MACE-MPA-0 (machine-learned potential) predicts that monoclinic CoAg2Cu [P2/m, monoclinic] (+1.6% isotropic strain within the (010) plane) has an energy relative to the unstrained cell of 4.549 meV/atom and a mean in-plane stress, positive in tension of 2.979 GPa.

PET-OMat-S (machine-learned potential) gives tetragonal Li2BaTa2O7 [I4/mmm, tetragonal] (+1.5% axial strain along [110] at fixed cross-section) an energy relative to the unstrained cell of 2.587 meV/atom and a uniaxial stress, positive in tension of 4.358 GPa.

PBEsol gives a sheet of CuTe2Br (cell parameters taken from CuTe2Cl) an electron affinity of 4.1 eV.

PBEsol gives titanium nitride a volume of 9 Å³ per atom. In the lab, it shows a volume of 9.51 Å³/atom (diffraction).

PBEsol predicts that GeSi3C4 [P3m1] (-0.75% uniaxial strain along [0001]) has a hole mass (harmonic mean over directions) of 0.645 m_e, an energy relative to the unstrained cell of 1.003 meV/atom and a uniaxial stress, positive in tension of -3.826 GPa.

PBEsol predicts that Sr2TeO5 [C2/c] has an energy of formation of -2.2 eV per atom.

PBE gives a sheet of gallium telluride (uniaxial strain εyy = +6%, y in-plane and ⊥ shortest lattice vector) a mean distance to the nearest neighbour of 2.598 Å, a height between the outermost atoms of 4.928 Å, a shortest distance from Ga to its first shell of neighbours of 2.477 Å, a longest distance from Ga to its first shell of neighbours of 2.774 Å and a transverse strain in the plane of -0.935 %.

PBE gives cubic strontium titanate a theoretical smallest direct gap of 2.175 eV. Measurements on it find a smallest direct gap of 3.75 eV (cubic perovskite).

PBE gives orthorhombic BaSrF2Cl2 [Imma, orthorhombic] (uniaxial strain ε = -1% along [010]) a hole mass (harmonic mean over directions) of 1.863 m_e, an energy relative to the unstrained cell of 0.420 meV/atom and a uniaxial stress, positive in tension of -0.514 GPa.

PBEsol predicts that cubic cesium [Im-3m, cubic] has an elastic constant C44 of 1.46 GPa and a Poisson's ratio (Hill average) of 0.350. Experiment gives it a C44 of 1.48 GPa (bcc, single crystal, 78 K) and a Poisson's ratio of 0.3 (bcc).

PBE+U gives hexagonal BaLaFe4O7 [P6_3mc, hexagonal] an energy of formation of -2.2 eV per atom.

GFN1-xTB (tight binding) predicts that HfSi5C6 [P3m1] (remark: doubtful: the cell is unstable against strain in DFT) has a bulk modulus of 176 GPa.

LDA predicts that rutile iridium oxide (uniaxial strain ε = +1% along [001]) has a density of states within about 0.2 eV of the Fermi level of 0.448 states/eV per atom, an energy relative to the unstrained cell of 1.900 meV/atom and a uniaxial stress, positive in tension of 5.964 GPa.

revTPSS gives cubic AlCu [Pm-3m, cubic] (remark: doubtful: it includes the strain energy of another functional's geometry) an energy relative to the P-1 structure of 52.19 meV/atom.

PBE predicts that tetragonal TiVO4 [I-4m2, tetragonal] (F222 before optimization) has a volume of 11 Å³ per atom.

PBE gives hexagonal gallium nitride [P6_3/mmc, hexagonal] a static permittivity of 68. As measured, GaN (wurtzite, P63mc) has a static permittivity of 9.

PBE predicts that TaSi2 [I4/mmm] has a density of states within about 0.2 eV of the Fermi level of 0.284 states/eV per atom, a mean Fermi velocity of 7.411 10⁵ m/s, a shear modulus (Hill average) of 140.9 GPa, a Young's modulus (Hill average) of 335.5 GPa, an elastic constant C11 of 272.7 GPa and an elastic constant C12 of 137.4 GPa. Experiment gives TaSi2 (P6222) a Young's modulus of 337 GPa (293 K). Experiment gives TaSi2 (P6422) a shear modulus of 151 GPa (295 K, resonant ultrasound spectroscopy).

PET-OMat-S (machine-learned potential) predicts that trigonal Cd2OTe [P3m1, trigonal] (at 2 gigapascals) has a volume of 24 Å³ per atom.

PBEsol gives NbMoN2 [P-6m2] (at 15 GPa) a density of states within about 0.2 eV of the Fermi level of 0.352 states/eV per atom.

PBE+U predicts that monoclinic Tl2Ti3MnO9 [C2/m, monoclinic] has a lattice constant a of 19.16 Å, a lattice constant b of 3.810 Å, a lattice constant c of 12.15 Å and a β of the conventional cell of 104.4 °.

LDA gives tetragonal BaPbW2O8 [I-4, tetragonal] an energy of formation of -2.6 eV per atom.

PBE gives trigonal Y3BAs4 [P3m1, trigonal] (at 8 gigapascals) a theoretical band gap of 0.3 eV.

HSE06@PBE predicts that orthorhombic SrBiO2I [Cmcm, orthorhombic] (uniaxial strain ε = -0.5% along [100]) has a theoretical smallest direct gap of 4.256 eV.

PET-OMat-S (machine-learned potential) predicts that trigonal Sn5Ge11 [P3m1, trigonal] has a volume of 28 Å³ per atom.

revPBE gives tetragonal Sc3InGaN5 [I4mm, tetragonal] a theoretical smallest direct gap of 0.538 eV.

LDA predicts that monoclinic In3Ag5O4 [C2/m, monoclinic] (at 6 gigapascals) has a theoretical band gap of 0.0 eV.

PBE+SOC gives rhombohedral NaAuClBr [R3m, rhombohedral] a theoretical band gap of 0.0 eV.

HSE06@PBE predicts that orthorhombic CdZnSiO4 [Imma, orthorhombic] has a theoretical smallest direct gap of 2.760 eV.

PBEsol predicts that orthorhombic Fe3Ni3O8 [Imm2, orthorhombic] (remark: doubtful) has an energy of formation of -1.1 eV per atom.

PET-OMat-S (machine-learned potential) predicts that Ti2NBr [P-6m2] (+2% biaxial strain in the (0001) plane, other dimensions held) has an energy relative to the unstrained cell of 11.07 meV/atom and a mean in-plane stress, positive in tension of 6.138 GPa.

MACE-MPA-0 (machine-learned potential) gives tetragonal BaNi2AsSb [I4mm, tetragonal] (remark: without LO-TO splitting) a top optical phonon of 196 cm⁻¹.

r²SCAN+rVV10 gives orthorhombic HfZr2SiO8 [Pmm2, orthorhombic] a hole mass (harmonic mean over directions) of 1.422 m_e.